Hf2Ge (hafnium germanide) in I4/mcm
functional: r2SCAN meta-GGA
lattice parameter along the a axis: 6.607 Å
lattice parameter c: 5.276 Å
mass density: 12.39 g/cm^3
mean nearest-neighbour distance: 2.763 Å
shortest Hf–neighbor distance in the first coordination shell: 2.825 Å
largest Hf–ligand distance in the first coordination shell: 3.534 Å
observed: a = 6.595 Å (polycrystal, powder X-ray diffraction)

La2GaAl2Ge (lanthanum gallium aluminum germanide) in P-6m2, +0.5% biaxial strain in the (0001) plane
functional: mBEEF
density of states within about 0.2 eV of the Fermi energy: 0.409 states/eV per atom
average in-plane stress (tensile positive): 0.814 GPa